DFT-PBEsol run on ordered Mg2Si0.5Sn0.5 (P4/mmm) finished: volume = 23.3 Å3/atom
MACE-MPA-0 (machine-learned potential) run on MnPt2 (Immm) (remark: not the ground state) finished: volume = 15.1 Å3/atom
DFT (r2SCAN) run on ordered Ba0.5Ca0.5As (P-6m2), [1-100] axis strained uniaxially by +1% finished: volume = 31.7 Å3/atom
PET-OMAD-S+D3(BJ) (machine-learned potential) run on CaZn4S4Se (R3m) finished: volume = 21.0 Å3/atom
DFT-PBEsol run on Y2SeS2 (C2/c) finished: volume = 26.3 Å3/atom
DFT (r2SCAN) run on KAgB2O4 (Cm) finished: volume = 15.0 Å3/atom
r²SCAN+SOC run on kesterite Cu2ZnGeTe4 finished: volume = 27.2 Å3/atom
rVV10 run on CuAgAl2C2O2Cl8 (P1), +1.5% uniaxial strain along [010] finished: volume = 23.7 Å3/atom
MACE-MPA-0 (machine-learned potential) run on Hf3Fe2Ni (P4/mmm), [100] axis strained uniaxially by +1% finished: volume = 15.7 Å3/atom
hybrid DFT (HSE06) run on ZrTi2ZnIn2 (I4/mmm) finished: volume = 18.8 Å3/atom
r²SCAN+D3(BJ)-ATM run on RbNaAuBi (Ama2) finished: volume = 33.0 Å3/atom
DFT (LDA) run on InGa2 (R-3m) finished: volume = 21.9 Å3/atom
hybrid DFT (HSE06) run on LuIr (P6_3/mmc), [0001] axis strained uniaxially by -2.4% finished: volume = 21.5 Å3/atom [experiment: unstrained LuIr (Pm-3m): volume = 18.50 Å³/atom (diffraction)]
PET-MAD-S 1.6 (machine-learned potential) run on CdSnAsSb (I2_12_12_1) finished: volume = 31.5 Å3/atom
DFT (r2SCAN) run on Ti3Al5 (Pmm2) finished: volume = 16.2 Å3/atom
r²SCAN+rVV10 run on Cu3Ni4Ge2 (P-3m1) finished: volume = 11.3 Å3/atom
DFT-PBEsol run on LaRhAsO (P4/nmm) finished: volume = 17.6 Å3/atom
mBEEF run on Cu3Au-type Mn3Ge, -1% equibiaxial strain in (001) finished: volume = 12.2 Å3/atom
DFT (r2SCAN) run on InScAl3Sb5 (Imm2) finished: volume = 31.8 Å3/atom
SevenNet-l3i5 (machine-learned potential) run on Rb2Na2ThO4 (C2/m) finished: volume = 20.2 Å3/atom
PET-MAD-S 1.6 (machine-learned potential) run on Ag2ZnSiO4 (Pc), -3% biaxial strain in the (001) plane finished: volume = 12.7 Å3/atom [experiment: unstrained Ag2ZnSiO4 (Pc): volume = 12.98 Å³/atom (diffraction)]
DFT-PBEsol run on LaGa2Ge2 (P-3m1) finished: volume = 22.2 Å3/atom
DFT (r2SCAN) run on HfCuGe (P6_3/mmc) finished: volume = 15.9 Å3/atom
DFT (LDA) run on BaAgO2 (P4/mmm) finished: volume = 15.7 Å3/atom
DFT-PBEsol run on ordered Mg0.5Cd0.5Se (Pmmn) finished: volume = 21.4 Å3/atom
PET-OMat-S (machine-learned potential) run on LiAgAl2S4 (I-42m) finished: volume = 20.7 Å3/atom
rVV10 run on XeF2 (I4/mmm), at p = 6 GPa finished: volume = 17.1 Å3/atom
DFT (r2SCAN) run on α-ZrSi (Pnma) finished: volume = 17.7 Å3/atom [experiment: volume = 17.41 Å³/atom (diffraction)]
DFT-PBEsol run on ordered Si0.5Ge0.5 (Pmma) finished: volume = 21.3 Å3/atom
DFT-PBEsol run on Li2MgZrSe4 (P2/m) finished: volume = 20.0 Å3/atom
DFT (r2SCAN) run on CsCdCl3 (P63/mmc) finished: volume = 30.7 Å3/atom [experiment: CsCdCl3 (Pm-3m): volume = 28.12 Å³/atom (diffraction)]
EAM (force field) run on Ag10PtAu (Fmmm), -1.5% equibiaxial strain in (100) finished: volume = 16.4 Å3/atom